Within WC, orthorhombic Ru₂Co₂PdNi₃ (Pmm2, #25) (keeping the Fe₂Co₂PdNi₃ lattice) is found to have a computed electronic band gap of 0.0 eV.

Within PBEsol, a sheet of CdCl2 is found to have a computed electronic band gap of 4.0 eV.

Within HSE06@PBE, trigonal Mg₂AsCl (P3m1, #156) is found to have a computed electronic band gap of 2.0 eV.

hexagonal AlB₂N₃ (P6₃/mmc, #194) was studied in PBE+D3(BJ), where its computed electronic band gap equals 2.4 eV.

HfZrO4 (P-4m2) was studied in mBJ, where its computed electronic band gap equals 5.3 eV.

pre-perovskite lead titanate (I4/m, #87) (biaxially strained by +2.4% in the (001) plane) was studied in PBEsol, where its computed electronic band gap equals 2.3 eV.

orthorhombic BaPbTi₂O₆ (Imm2, #44) (biaxially strained by -1% in the (001) plane) was studied in r2SCAN, where its computed electronic band gap equals 2.6 eV.

orthorhombic LaCoAl₄ (Pmma, #51) (-2.4% [001] uniaxial strain) was studied in PBEsol, where its computed electronic band gap equals 0.0 eV.

trigonal AuCu₂I₃ (P3m1, #156) was studied in r2SCANh, where its computed electronic band gap equals 1.6 eV.

nordenskiöldine (CaB₂SnO₆) was studied in HSE06@PBE, where its computed electronic band gap equals 5.8 eV.

Within LDA, trigonal PbHfNAs (P3m1, #156) is found to have a computed electronic band gap of 0.0 eV.

triclinic Hf₂ZrSi₃N₈ (P1, #1) (biaxially strained by +2% in the (010) plane) was studied in HSE06@PBE, where its computed electronic band gap equals 3.8 eV.

Within PBE, orthorhombic TiGeO₄ (Cmmm, #65) is found to have a computed electronic band gap of 1.3 eV.

Within PBE, CoAl4 (I4/m) is found to have a computed electronic band gap of 0.0 eV.

Within GW (G0W0 from LDA), trigonal Ga₂AlP₃ (P3m1, #156) (biaxially strained by +2% in the (0001) plane) is found to have a computed electronic band gap of 2.0 eV.

orthorhombic ordered Mg₀.₅Zn₀.₅O (Pmn2₁, #31) (biaxially strained by +2% in the (001) plane) was studied in HSE06@PBE, where its computed electronic band gap equals 3.7 eV. Measurements on Mg0.5Zn0.5O (alloy) find a band gap of 4.5 eV (film).

cinnabar mercury telluride (P3₁21, #152) (at a pressure of 4 GPa) was studied in PBEsol, where its computed electronic band gap equals 0.0 eV. Measurements on HgTe (F-43m) at ambient pressure find a band gap of 0 eV (a semimetal, at an unstated temperature).

GaBN2 (R3m) was studied in WC, where its computed electronic band gap equals 2.7 eV.

Within HSE06@PBE, argutite (germanium dioxide) (biaxially strained by +1.5% in the (001) plane) is found to have a computed electronic band gap of 2.8 eV. Experiment gives unstrained GeO2 (rutile, P42/mnm) an optical gap of 5.35 eV (direct-allowed transition).

cubic potassium telluride (Fm3̄m, #225) was studied in rSCAN, where its computed electronic band gap equals 2.4 eV.

tetragonal boron arsenate (I4̄, #82) (keeping the BPO₄ lattice) was studied in PBEsol, where its computed electronic band gap equals 4.5 eV.

Within PBEsol, trigonal WTeReS₉ (P3m1, #156) is found to have a computed electronic band gap of 0.0 eV.

Within LDA, cubic strontium zirconate (at a pressure of 7.5 GPa) is found to have a computed electronic band gap of 3.4 eV.

Within PBE, NaTlO2 (R-3m) is found to have a computed electronic band gap of 0.6 eV.